DFT results

strontium zirconium oxide (SrZrO<sub>3</sub>) (R-3) by DFT (r2SCAN) => lattice parameter along the a axis 5.696 Å, lattice constant c 16.06 Å, theoretical density 5.009 g cm⁻³, mean distance to the closest neighbouring atom 2.142 Å [experimental value: SrZrO3 (Pnma): density = 5.45 g/cm³]
C<sub>14</sub>H<sub>12</sub>N<sub>2</sub>O<sub>4</sub> (P-1), +0.8% biaxial strain in the (001) plane by rVV10 => V/N 9.3 Å³/atom [experimental value: unstrained C14H12N2O4 (P-1): volume = 9.58 Å³/atom (150 K, diffraction)]